First-principles data

## GaIn2Fe6Ti3 (space group Immm)
PET-OMat-S (machine-learned potential) results
average volume per atom: 14 Å³ per atom

## NiRuMo2 (space group P4/mmm)
r²SCAN+rVV10 results
average volume per atom: 14 Å³ per atom

## Pd2LaBaP2 (space group P-3m1)
PBEsol results
average volume per atom: 22 Å³ per atom

## AgSrSi (space group I-4m2)
r2SCAN results
average volume per atom: 25 Å³ per atom

## Co2Cr (space group Fmmm)
PBEsol results
remark: doubtful: it relaxed to a cell whose proportions differ from the given one's by over 8%
average volume per atom: 10 Å³ per atom

## SrCuSeF (space group P4/nmm)
HISS results
average volume per atom: 18 Å³ per atom
expt.: volume 18.25 Å³/atom (diffraction)

## NiNbGe (space group P4/nmm)
TM results
average volume per atom: 14 Å³ per atom

## ordered MgLaCuSi1.5Ge0.5 (space group C2)
r²SCAN+SOC results
average volume per atom: 19 Å³ per atom

## Nb2WTaC4 (space group Pmm2)
LAK results
average volume per atom: 12 Å³ per atom

## NaLiH4O2BrI (space group Pm), at 4 GPa
r²SCAN+D3(BJ) results
average volume per atom: 13 Å³ per atom

## GaAs (space group Cmc21)
PBEsol results
average volume per atom: 23 Å³ per atom
expt.: GaAs (F-43m): volume 22.59 Å³/atom (diffraction)

## Ru3LaSr2O9 (space group P-3m1)
MACE-MPA-0 (machine-learned potential) results
average volume per atom: 13 Å³ per atom

## InAu3Sc4 (space group R-3m), -2% biaxial strain in the (10-10) plane
PET-OMat-S (machine-learned potential) results
average volume per atom: 20 Å³ per atom

## HfNb2TaN4 (space group Pmm2)
PET-OMAD-S (machine-learned potential) results
average volume per atom: 11 Å³ per atom

## Ga2TeS2 (space group I41md)
r2SCAN results
average volume per atom: 26 Å³ per atom

## Bi4As2Se3 (space group P-3m1)
rVV10 results
average volume per atom: 29 Å³ per atom

## WHfS2Te2 (space group P3m1)
rVV10 results
average volume per atom: 24 Å³ per atom

## Al2GaAs3 (space group I-4m2)
PBEsol results
average volume per atom: 23 Å³ per atom

## RhIrSr2N2 (space group Pmmm)
PBEsol results
average volume per atom: 18 Å³ per atom

## Li6S2Se (space group I4/mmm), +1.5% biaxial strain in the (001) plane
r2SCAN results
average volume per atom: 17 Å³ per atom

## ScSbSe3 (space group P21/m), -1% uniaxial strain along [100]
PET-OMAD-S+D3(BJ) (machine-learned potential) results
average volume per atom: 24 Å³ per atom

## RuTa3 (space group Fm-3m)
LAK results
average volume per atom: 17 Å³ per atom

## ZrMgTeO6 (space group P312)
r2SCAN results
average volume per atom: 12 Å³ per atom

## ordered Cs0.5Na0.5MgAs0.75P0.25 (space group I4mm)
PBEsol results
average volume per atom: 28 Å³ per atom

## AlTiHf2C4 (space group Pmmm)
r2SCAN results
average volume per atom: 11 Å³ per atom

## NbVIr2 (space group P4/mmm)
TM results
average volume per atom: 15 Å³ per atom

## Nb3Si2 (space group P4/mbm)
rMS-RPBEl results
average volume per atom: 16 Å³ per atom

## La2Ge2Se (space group R-3m)
PBEsol results
average volume per atom: 25 Å³ per atom

## IrRu5V2 (space group Amm2)
HSEsol results
average volume per atom: 13 Å³ per atom

## SnSb2Se2Te2 (space group R3m)
rVV10 results
average volume per atom: 31 Å³ per atom

## AlIn2Y2N5 (space group R-3m)
PBEsol results
average volume per atom: 12 Å³ per atom

## ZnGeO3 (space group Amm2)
vdW-DF-cx results
average volume per atom: 14 Å³ per atom